Simulation summary

PET-OMat-S (machine-learned potential) run on rhombohedral ordered NbGe0.5Sn0.5 (space group R-3m), on the lattice of Pb2GeSn (remark: without LO-TO splitting) finished: highest Γ-point phonon frequency = 273 cm^-1
DFT (LDA) run on cubic W6PtAl (space group Pm-3) finished: cell volume per atom = 15.1 A^3/atom
AM05 run on tetragonal TaWGeSi3 (space group P4mm), +1.6% biaxial strain in the (100) plane finished: DOS within ~0.2 eV of EF = 0.245 states/eV per atom
DFT (LDA) run on hexagonal BaNiZnH6 (space group P-6m2) finished: cell volume per atom = 9.6 A^3/atom
DFT-PBEsol run on orthorhombic CsAuCdSe2 (space group Cmme), +1.5% biaxial strain in the (001) plane finished: cell volume per atom = 30.3 A^3/atom
BEEF-vdW run on orthorhombic RuIr3 (space group Pmmm) finished: cell volume per atom = 14.4 A^3/atom
DFT (LDA) run on monoclinic CaPbHfZrO6 (space group Cm) finished: ΔHf = -3.31 eV per atom
DFT-PBEsol run on tetragonal W2GaP (space group P4mm), on the lattice of W2SiP finished: calculated band gap = 0.00 eV
DFT-r2SCAN run on cubic FeTaF6 (space group Fm-3m), +2% uniaxial strain along [001] (remark: doubtful: the run may have ended in a false, metastable or unconverged electronic or spin state; without LO-TO splitting) finished: highest Γ-point phonon frequency = 575 cm^-1
DFT-PBEsol run on tetragonal Ag2ZnSiO4 (space group I-42m) finished: cell volume per atom = 12.6 A^3/atom [measured: Ag2ZnSiO4 (Pc): volume 12.98 Å³/atom (diffraction)]
DFT (LDA) run on rhombohedral Cu2InSbO6 (space group R3) finished: magnetic moment = 0.00 μB/atom
DFT-r2SCAN run on C15b HfNi5 (remark: doubtful: the cells may be in different spin or electronic states, so their differences needn't come from the stated change) finished: DOS within ~0.2 eV of EF = 0.767 states/eV per atom
PET-OMAD-S+D3(BJ) (machine-learned potential) run on InSbS3 (space group C2/m) finished: cell volume per atom = 22.4 A^3/atom
DFT-HSE06 run on tetragonal LaMnSi3 (space group I4mm) finished: ΔHf = -0.10 eV per atom
DFT-PBEsol run on rhombohedral AuAlS2 (space group R-3m) finished: Debye temperature from elastic constants = 276.0 K
DFT-PBEsol run on orthorhombic Hf2PbGeO8 (space group Cmm2) finished: orientationally averaged effective hole mass (harmonic average) = 1.913 m₀, VRH shear modulus G = 90.15 GPa, polycrystalline Young's modulus (Hill) = 234.7 GPa, Poisson's ratio νH in the Hill approximation = 0.302, vL (polycrystal) = 6.020 km/s